First-principles data

HgSe<sub>2</sub>W in P6<sub>3</sub>/mmc, #194 was studied in r²SCAN+rVV10, where its heat of formation equals -0.43 eV/atom.
Experiment gives Cu2O4W (P1) a band gap of 1.97 eV (powder, diffuse reflectance). Cu<sub>2</sub>O<sub>4</sub>W in Cmc2<sub>1</sub>, #36 was studied in hybrid DFT (HSE06), where its calculated minimum direct energy gap equals 0.81 eV.
BeCrV2B2O12 in C2 was studied in r²SCAN+rVV10, where its heat of formation equals -2.37 eV/atom.
Within r²SCAN+rVV10, a (102)-oriented surface of Ir<sub>2</sub>SSb<sub>2</sub>Te in P2<sub>1</sub>, #4 is found to have a work function φ of 4.96 eV.
Ge<sub>2</sub>Pd in Pa-3, #205 was studied in hybrid DFT (HSE06), where its calculated bandgap equals 0.00 eV.
K4YSb3Te8 in P4332 was studied in r²SCAN+rVV10, where its B<sub>0</sub> equals 33 GPa.
Within DFT (r2SCAN), CrO<sub>12</sub>V<sub>2</sub>Zr<sub>2</sub> in Pbcn, #60 is found to have a modulus of rigidity of 27 GPa and a tensile modulus of 66 GPa.
Within hybrid DFT (HSE06), Ga<sub>4</sub>N<sub>16</sub>Sb<sub>3</sub>TaZn<sub>8</sub> in P1, #1 is found to have a calculated bandgap of 2.34 eV.
Within r²SCAN+rVV10, Hg<sub>3</sub>Re<sub>4</sub>Ti<sub>5</sub> in P4/mmm, #123 is found to have a volumetric mass density of 13.20 g/cm^3, a decomposition energy ΔE<sub>d</sub> (compound minus competing phases) of 42 meV/atom, an E<sub>coh</sub> of 5.21 eV/atom and a density of states at the Fermi energy of 0.56 per eV per atom.
Within r²SCAN+rVV10, Lu<sub>2</sub>Te<sub>3</sub> in C2/m, #12 is found to have a B<sub>0</sub> of 29 GPa.
Al<sub>3</sub>GeIr<sub>4</sub>K in P4/nmm, #129 was studied in hybrid DFT (HSE06), where its calculated bandgap equals 0.00 eV.
Within HSE06+D3, Mg2SnGeAs4 in I-42m is found to have a net magnetic moment μ of 0.00 μB per atom.
IrNiSr<sub>2</sub> in R3m, #160 was studied in r²SCAN+rVV10 (remark: the magnetic order is undecided), where its net magnetic moment μ equals 0.00 μB per atom.
Ac7O8Te2 in I4/mmm was studied in r²SCAN+D4, where its net magnetic moment μ equals 0.00 μB per atom.
Hf<sub>2</sub>Re<sub>6</sub>Y in Cmcm, #63 was studied in DFT (r2SCAN), where its density of states at the Fermi energy equals 0.78 per eV per atom.
Within DFT (r2SCAN), a (0001)-oriented surface of Ge<sub>2</sub>Rh<sub>3</sub> in P-3m1, #164 is found to have a surface energy of 1.52 J m⁻².
AgCu<sub>4</sub>Tb in F-43m, #216 was studied in DFT (r2SCAN), where its B<sub>0</sub> equals 121 GPa.
Ga<sub>8</sub>Gd<sub>16</sub>O<sub>35</sub> in P1, #1 was studied in DFT (r2SCAN) (remark: the magnetic order is undecided), where its net magnetic moment μ equals 0.00 μB per atom.
Within HSE06+D3, Mo<sub>2</sub>S<sub>16</sub>Se<sub>2</sub>W in P312, #149 is found to have a calculated bandgap of 2.20 eV.
Within hybrid DFT (HSE06), GeHg<sub>6</sub>S<sub>8</sub> in P-42m, #111 is found to have a calculated bandgap of 1.13 eV.
In experiments on P2W (Cmc21), the volume is 14.64 Å³/atom (diffraction). Within DFT (r2SCAN), β-P<sub>2</sub>W is found to have an atomic volume of 14.8 A^3/atom.
Within r²SCAN+rVV10, the (10-12) surface of SnGe8 in P-3 is found to have a surface energy of 1.21 J m⁻².
Ir<sub>2</sub>Si in P-3m1, #164 was studied in r²SCAN+rVV10, where its B<sub>0</sub> equals 295 GPa.
Measurements on O7P2Zn2 (C2/c) find a density of 4.13 g/cm³ (α, single crystal, X-ray density, X-ray diffraction). O<sub>7</sub>P<sub>2</sub>Zn<sub>2</sub> in C2/c, #15 was studied in DFT (r2SCAN), where its volumetric mass density equals 4.15 g/cm^3, its decomposition energy ΔE<sub>d</sub> (compound minus competing phases) equals 6 meV/atom and its E<sub>coh</sub> equals 4.87 eV/atom.
NiSnO3 in Pna21 was studied in hybrid DFT (HSE06), where its atomic volume equals 10.6 A^3/atom.
A (20-3)-oriented surface of P<sub>2</sub>Zr in C2/m, #12 was studied in DFT (r2SCAN), where its work function φ equals 4.06 eV.
A (001)-oriented surface of GaGeIrMgRh<sub>2</sub> in Pnma, #62 was studied in DFT (r2SCAN), where its molecular H<sub>2</sub>O adsorption energy (DFT, r2SCAN) equals -0.79 eV.
Within DFT (r2SCAN), Mo<sub>3</sub>O<sub>12</sub>Sc<sub>2</sub> in C2/c, #15 is found to have a heat of formation of -2.61 eV/atom.
Within DFT (r2SCAN), Ag<sub>2</sub>KS<sub>4</sub>Ta in Ama2, #40 is found to have a calculated bandgap of 2.42 eV.
Within DFT (r2SCAN), MgNi<sub>4</sub>Sb<sub>2</sub> in I4/mcm, #140 is found to have a heat of formation of -0.20 eV/atom.
IrNbSi<sub>2</sub> in Pbam, #55 was studied in DFT (r2SCAN), where its volumetric mass density equals 9.77 g/cm^3, its decomposition energy ΔE<sub>d</sub> (compound minus competing phases) equals 86 meV/atom, its E<sub>coh</sub> equals 6.39 eV/atom and its density of states at the Fermi energy equals 0.34 per eV per atom.
Within DFT (r2SCAN), CdPt<sub>2</sub>Ti in Pmma, #51 (remark: the magnetic order is undecided) is found to have a maximum atomic magnetic moment μ<sub>max</sub> of 0.38 μB, a μ_0M_s of 0.00 T, an absolute value of the spin polarization at E<sub>F</sub> of 0.00 % and an energy of the lowest non-ferromagnetic order relative to the ferromagnetic state of -1 meV per magnetic atom.